* Cu12As4S13 (#217): r2SCAN meta-GGA cell volume per atom 18 Å3/atom; vs lab value: volume = 18.24 Å³/atom (diffraction)
* ScIrIn5 (#123): r2SCAN meta-GGA cell volume per atom 22 Å3/atom
* L12 CrPd3(111): r2SCAN meta-GGA surface energy γ 1.6 J m⁻²
* BaThPd2P2 (#164): r2SCAN meta-GGA density 8.01 g cm⁻³, E_hull (compound itself excluded from the hull) -40 meV/atom, cohesive energy (E_coh) 5.12 eV/atom, DOS at the Fermi level 0.11 per eV per atom
* Mn2VAl (#225): r2SCAN meta-GGA maximum local magnetic moment 3.30 Bohr magnetons, magnetization 0.88 T, spin polarization ratio at the Fermi energy (absolute value) 11 %; vs lab value: ordered moment = 1.5 μB (for Mn, give or take 0.3, by neutron diffraction), saturation moment per atom = 0.455 μB (L2_1)
* HgZn31O16Se16(30-1) (#5): r2SCAN meta-GGA surface energy γ 0.6 J m⁻²
* Sc2MgHf (#123): r2SCAN meta-GGA cell volume per atom 23 Å3/atom
* åkermanite (Ca2MgSi2O7): DD-r²SCANH difference between the lowest direct and fundamental band gaps (E_dir − E_g) in DD-r2SCANH 0.51 eV
* KBaVO4 (Pnma): r²SCAN+rVV10 shear modulus μ 20 GPa, Young's modulus E 53 GPa
* MnCoAl2 (#139): DFT (PBEsol) maximum local magnetic moment 2.21 Bohr magnetons, magnetization 0.00 T, spin polarization ratio at the Fermi energy (absolute value) 0.00 %
* Bi3SeCl7 (P3m1): vdW-DF-cx density 4.60 g cm⁻³, E_hull (compound itself excluded from the hull) 30 meV/atom
* Ca3La3GaSi2 (#189): r²SCAN+rVV10 cell volume per atom 29 Å3/atom
* ZnSiAsP (#9), no spin: r2SCAN meta-GGA theoretical E_gap 1.4 eV
* Ba8Pt5 (#38): r2SCAN meta-GGA density 7.56 g cm⁻³, E_hull (compound itself excluded from the hull) 47 meV/atom, cohesive energy (E_coh) 4.17 eV/atom, DOS at the Fermi level 0.45 per eV per atom
* LaMg4Al2(151) (#65): r2SCAN meta-GGA WF 3.8 eV
* Bi2Te3 (#12): r²SCAN+rVV10 net magnetization 0.0 μ_B/atom
* stannite-type Cu2HgSnTe4: r²SCAN+rVV10 specific surface energy of the easiest face in its most favourable termination 0.39 J m⁻²
* SrLaZnRuO6 (#4), V_O^0 defect: r2SCAN meta-GGA net magnetic moment of the vacancy supercell relative to the pristine supercell 0.27 Bohr magnetons
* GeS2-II, V_Ge^0 defect: r²SCAN+rVV10 net magnetic moment of the vacancy supercell relative to the pristine supercell 0.00 Bohr magnetons
* BaLa2O2(01-13) (#164): r2SCAN meta-GGA WF 2.5 eV
* ordered Bi2Te1.5Se1.5(0001) (#160): r²SCAN+rVV10 (remark: from the mean of two unlike faces) electron affinity (semilocal DFT) 4.57 eV, E_vac − E_VBM (semilocal DFT) 4.83 eV
* gamma-In2Se3 (P61): HSE06 hybrid DFT theoretical E_g^dir 1.96 eV, theoretical band gap with SOC 1.86 eV; vs lab value: band gap = 1.81 eV (γ)
* TiAg3 (#129): r2SCAN meta-GGA cell volume per atom 17 Å3/atom
* MoAlSi (#153): r2SCAN meta-GGA cell volume per atom 14 Å3/atom
* LaMg3Rh (P21/m), (001) surface: r2SCAN meta-GGA surface energy γ 0.7 J m⁻²
* ReCo5Al4 (#123): r2SCAN meta-GGA net magnetization 0.0 μ_B/atom
* RuB (P-6m2): r²SCAN+rVV10 net magnetization 0.0 μ_B/atom
* ordered TiGe0.5Si1.5 (#20), Os as a dilute alloying solute: r2SCAN meta-GGA enthalpy of solution of Os substituting for Ti -0.42 eV, E_sol(Os_Ti) at the solubility limit 0.92 eV, volume change per Os atom substituting for Ti -5.9 Å3
* MnFe2B4(112) (#71): r2SCAN meta-GGA surface energy γ 2.0 J m⁻²
* AgC2N3 (#152), O_i defect: r²SCAN+rVV10, against HSE06's band edges donor CTL below the CB minimum 3.79 eV, acceptor ionization energy 1.77 eV, deepest defect energy level (above the VBM or below the CBM, whichever is closer) 1.77 eV
* Cs2CoO3 (#63): r²SCAN+U bulk modulus B_0 36 GPa
* CePt3B(111) (#99): RPBE RPBE-calculated hydrogen adsorption energy ΔE_H* -0.34 eV, RPBE-calculated sulfur adsorption energy ΔE_S* -1.375 eV, DFT-RPBE ΔΔE_ads(H − S) 1.04 eV